InRu2Ta in Fm-3m, No. 225 by r2SCAN => cell volume per atom 15.8 Å3/atom
O5RaSn2 in P-1, No. 2 by HSE06 => cell volume per atom 16.9 Å3/atom
B2Co3Hf in P6/mmm, No. 191 by r2SCAN => cell volume per atom 10.0 Å3/atom; vs expt.: volume = 10.27 Å³/atom (diffraction)
MnTe2Zn in R3m, No. 160 by HSE06+D3 => cell volume per atom 29.0 Å3/atom
In3Ga8CmF36 in P321, No. 150 by r2SCAN => cell volume per atom 12.8 Å3/atom
chalcopyrite CuGaS2 in I-42d, No. 122 by HSE06 => cell volume per atom 18.9 Å3/atom; vs expt.: volume = 18.72 Å³/atom (diffraction)
AgB2O6Sr2 in C2/m, No. 12 by r2SCAN => cell volume per atom 12.6 Å3/atom
Zr2Ga in P63/mmc by r2SCAN => cell volume per atom 20.0 Å3/atom; vs expt.: Zr2Ga (I4/mcm): volume = 20.39 Å³/atom (diffraction)
CuGaS4SrZn in I-4, No. 82 by r2SCAN => cell volume per atom 20.8 Å3/atom
Ba12Bi5Ni2Te in Pm, No. 6 by r²SCAN+rVV10 => cell volume per atom 40.2 Å3/atom
AlLiO8Zn6 in Pmn21, No. 31 by r²SCAN+rVV10 => cell volume per atom 11.2 Å3/atom
Mn8O33Sb16 in Pm, No. 6 by r²SCAN+U => cell volume per atom 16.2 Å3/atom
BaSe3Ta in P63/mmc, No. 194 by r2SCAN => cell volume per atom 26.7 Å3/atom
MnO6TeZn in P42nm, No. 102 by r²SCAN+U => cell volume per atom 10.4 Å3/atom
Bi2Pt2AuTe4 in Pbca by r²SCAN+D4 => cell volume per atom 25.5 Å3/atom
F30Na6SrTh6 in R-3, No. 148 by r²SCAN+rVV10 => cell volume per atom 14.0 Å3/atom
Cl2Ga4Mg2O2S5 in P-3m1, No. 164 by r2SCAN => cell volume per atom 19.3 Å3/atom
AlCu2Mo4O16Tl3 in I-42d, No. 122 by r²SCAN+U => cell volume per atom 15.9 Å3/atom
KSiTe2 in Fmm2 by r2SCAN => cell volume per atom 38.4 Å3/atom
Li2Mg(CO3)2·2H2O in P21/c, No. 14 by r²SCAN+rVV10 => cell volume per atom 8.7 Å3/atom
ScSiTeSe2 in P-1 by r²SCAN+rVV10 => cell volume per atom 26.6 Å3/atom
TaW10Mo3As in P3m1 by r2SCAN => cell volume per atom 15.8 Å3/atom
AtRb in Pm-3m, No. 221 by r²SCAN+rVV10 => cell volume per atom 44.9 Å3/atom
PdSbY in Pnma, No. 62 by r²SCAN+rVV10 => cell volume per atom 21.8 Å3/atom
Sr4SbTe2Br in I4/mmm by r²SCAN+rVV10 => cell volume per atom 36.4 Å3/atom
Ge15Mo2Sb2Si15Sn30 in P1, No. 1 by r2SCAN => cell volume per atom 28.3 Å3/atom
Al3Cd2Cu3Se2Te6 in P2, No. 3 by r2SCAN => cell volume per atom 27.7 Å3/atom
Mn3N4Sc in I4/mmm, No. 139 by r2SCAN => cell volume per atom 9.8 Å3/atom
LaN2Y in Pna21, No. 33 by r2SCAN => cell volume per atom 19.5 Å3/atom
Ga2O6Sr3 in I4/mmm, No. 139 by r2SCAN => cell volume per atom 13.6 Å3/atom
AlGaLa2O6 in R-3, No. 148 by r2SCAN => cell volume per atom 11.3 Å3/atom
Ba2Ge3Si in Pnma by r²SCAN+rVV10 => cell volume per atom 29.7 Å3/atom